PBEsol predicts that Ti₂TaWMo₂Co₂ [Pmm2, no. 25] (SL with (m, n) = (1, 1)) has a formation energy of 0.0 eV per atom.
r²SCAN predicts that lithium gold phosphide (LiAuP₂) [Cc, no. 9] (remark: doubtful: it includes the strain energy of another functional's geometry) has a formation energy of -0.4 eV per atom.
HSE06 gives potassium tantalum niobium oxide (K₂TaNbO₆) [R3m, no. 160] (SL with (m, n) = (1, 1)) (remark: doubtful) a hole mass (harmonic mean over directions) of 1.413 m_e.
WC gives Fe₃Ir₄Cu intermetallic [P4/mmm, no. 123] (remark: not the ground state) a density of states within about 0.4 eV of the Fermi level of 1.122 states/eV per atom, a spin polarisation near the Fermi level of -9.24 % and a largest spin moment on one atom of 2.416 μB.
HSE06 gives CsRbH₂Te₂ [Pm, no. 6] (SL with (m, n) = (1, 1)) an electron effective mass of 0.37 electron masses.
PBEsol+DMFT gives Ta4W2TiAl [P4/mmm] (1 + 1 superlattice) a largest lasting moment of a d shell in the paramagnet of 0.261 μB, a largest instantaneous moment of a d shell of 1.638 μB and a mass enhancement of the quasiparticles of 1.071.
PET-OMat-S (machine-learned potential) gives MoW₃ intermetallic [Immm, no. 71] a volume of 16 Å³ per atom.
LDA predicts that Nb2Fe [I4/mmm] has a magnetic moment of 0.2 μB per atom.
SCAN+rVV10 predicts that chalcopyrite MgSiAs₂ [I4̄2d, no. 122] has a formation energy of -0.4 eV per atom.
LDA predicts that BaSrFeRuO₆ [R3̄m, no. 166] (SL with (m, n) = (2, 2)) has a magnetic moment of 0.6 μB per atom.
r2SCAN+rVV10 gives ZrTiSe₂H₂Br₂ [R3m, no. 160] (SL with (m, n) = (1, 1)) an electron effective mass of 1.69 electron masses.
SevenNet-0 (machine-learned potential) predicts that TiNbCo₄ intermetallic [F4̄3m, no. 216] (SL with (m, n) = (1, 1)) has a formation energy of -0.3 eV per atom.
LDA predicts that cubic BAs has a volume of 13 Å³ per atom. Experimentally, it has a volume of 13.63 Å³/atom (diffraction).
PET-OMat-S (machine-learned potential) predicts that Cu3C [R-3c] has a volume of 11 Å³ per atom.
rigid-ion Morse (force field) gives magnesium zinc oxide (MgZnO₂) [P4/nmm, no. 129] (SL with (m, n) = (2, 2)) a bulk modulus of 178 GPa.
PBEsol predicts that cesium zinc arsenide (CsZnAs) [P6₃/mmc, no. 194] has a hole mass (harmonic mean over directions) of 0.078 m_e, a shear modulus (Hill average) of 22.34 GPa, a Young's modulus (Hill average) of 54.77 GPa, an elastic constant C11 of 86.04 GPa, an elastic constant C12 of 26.48 GPa and an elastic constant C13 of 9.05 GPa.
LAK gives ZrPdGa intermetallic [P6₃/mmc, no. 194] a volume of 18 Å³ per atom.
LDA predicts that Ta₅Cu intermetallic [P4/mmm, no. 123] (remark: doubtful: it includes the strain energy of another functional's geometry) has a formation energy of 0.1 eV per atom.
r²SCAN gives HfFeAg₄ intermetallic [F4̄3m, no. 216] a density of states within about 0.4 eV of the Fermi level of 0.906 states/eV per atom, a spin polarisation near the Fermi level of -47.36 %, a highest zone-centre vibration of the computed cell of 300.6 cm⁻¹ and a largest spin moment on one atom of 3.160 μB.
PBEsol gives CaPb2Se3 [Immm] a formation energy of -1.0 eV per atom.
r²SCAN predicts that AgCuAuInBi2 [Pm] (2 + 2 superlattice) has a mean distance from Au to its 8 nearest neighbours of 2.911 Å and a mean distance from Cu to its 8 nearest neighbours of 2.796 Å.
MACE-MPA-0 (machine-learned potential) gives lithium tantalum niobium oxide (Li₂TaNbO₄) [P3̄m1, no. 164] (SL with (m, n) = (2, 2)) a shear modulus (Hill average) of 96.55 GPa, a Young's modulus (Hill average) of 245.2 GPa, a Poisson's ratio (Hill average) of 0.270, a longitudinal speed of sound in a polycrystal of 6.481 km/s, a transverse speed of sound in a polycrystal of 3.638 km/s and an elastic Debye temperature of 559.3 K.
PBEsol+D3(BJ) gives CuHg₂BS₄ [I4̄, no. 82] a formation energy of -0.4 eV per atom.
r²SCAN gives SrMgNi2Si2 [P-3m1] a volume of 17 Å³ per atom.
r²SCAN gives chromium germanide (Cr₅Ge) [Cmmm, no. 65] a density of 7.939 g/cm³, a mean distance to the nearest neighbour of 2.420 Å, a lattice constant a of 3.996 Å, a lattice constant b of 8.635 Å, a lattice constant c of 4.033 Å and a mean distance from Ge to its 14 nearest neighbours of 2.646 Å.
HISS gives Pd₃Pt₃Cu₄ intermetallic [P2/c, no. 13] (SL with (m, n) = (2, 2)) a density of states within about 0.4 eV of the Fermi level of 0.498 states/eV per atom.
PBEsol predicts that CoIn₂ intermetallic [P4/mmm, no. 123] has a formation energy of 0.0 eV per atom.
PBEsol predicts that LaCoCuSi2 [P4/nmm] has a volume of 16 Å³ per atom.
PBEsol predicts that WPt₄ intermetallic [I4/m, no. 87] has a density of states within about 0.4 eV of the Fermi level of 0.819 states/eV per atom.
PET-MAD-S 1.6 (machine-learned potential) gives MgHfNbC [P2/c] (2 + 2 superlattice) a bulk modulus of 96 GPa.
HSE06 predicts that thallium rubidium lithium telluride (TlRbLi₂Te₂) [P4mm, no. 99] has a theoretical band gap of 2.1 eV.
TM predicts that VRuCoPt [Pmmm] has a theoretical band gap of 0.0 eV.